HSE06 run on Mn2Zn2GeO8 [C2/m] finished: calculated smallest direct gap = 2.83 eV
an optimally tuned hybrid (PBE-based) run on BiAsO3 [P21/c] finished: short-range HFX fraction α_SR (tuned) = 22.2 %, spatial spread of the Wannier orbital on which the hybrid functional is tuned = 1.20 Å²
r2SCAN+rVV10 run on Th6Rb12P2Se17 [P1] finished: volume per atom = 34 Å^3/atom
r2SCAN run on Cu10Hf7 [Cmce] finished: crystal density = 11.77 g/cc, energy relative to competing phases = -25 meV/atom, E_coh per atom = 5.10 eV per atom, DOS at E_F = 0.57 per eV per atom
r2SCAN run on SrLa2O6 [C2/m] finished: crystal density = 5.52 g/cc, energy relative to competing phases = 9 meV/atom, E_coh per atom = 5.75 eV per atom
r2SCAN+rVV10 run on RePbO4F [P-1] finished: crystal density = 7.09 g/cc, energy relative to competing phases = 35 meV/atom, E_coh per atom = 5.24 eV per atom
optB86b-vdW run on GeP2 [P-3m1] finished: ΔE_f = 0.1 eV per atom
PBEsol run on In4ScS6 [C2/m] finished: bulk elastic modulus = 52 GPa
r2SCAN+U+rVV10 run on CoKO2 [Pbca] finished: volume per atom = 15 Å^3/atom [measured: CoKO2 (P4/nmm): volume 14.36 Å³/atom (diffraction)]
HSE06 run on BeLiSb [F-43m] finished: calculated smallest direct gap = 2.62 eV, calculated E_g^SOC = 1.30 eV
r2SCAN, harmonic run on TaC [P63/mmc] finished: minimum optical phonon frequency at q = 0 (r2SCAN, imaginary given as negative) = 46 1/cm, highest zone-centre mode frequency from r²SCAN, neglecting LO–TO splitting = 704 1/cm, r2SCAN frequency of the softest cell-doubling mode (imaginary shown as negative) = 30 1/cm, largest-magnitude imaginary frequency in the r2SCAN phonon spectrum (shown as negative, 0 if none) = 0 1/cm, upper limit of the r2SCAN phonon spectrum = 704 1/cm, first moment of the normalized r2SCAN phonon density of states = 378 1/cm
r2SCAN run on IrRe6W [P-6m2] finished: volume per atom = 15 Å^3/atom
HSE06 run on Hg3TeI4 [Cc] finished: HSE06 Fermi surface complexity factor for electrons = 0.9, m_e* (HSE06, lightest direction) = 0.24 mₑ, largest principal electron effective mass (HSE06) = 0.42 mₑ, smallest HSE06 direct gap between the first and second conduction bands near the band edge = 0.21 eV, assured electron Fermi-surface complexity factor N_v*K* at the HSE06 level = 0.9, assured electron DOS mass m_de calculated with the HSE06 hybrid functional = 0.29 mₑ
r2SCAN+rVV10 run on BiTh2Te3 [P-4m2], (001) surface finished: surface energy σ = 0.6 J/m²
r2SCAN run on Ta3C2S(0001) surface [R3m] finished: surface energy σ = 0.9 J/m²
r2SCAN+U run on VTiSiO6 [P4_2nm] finished: ΔE_f = -2.9 eV per atom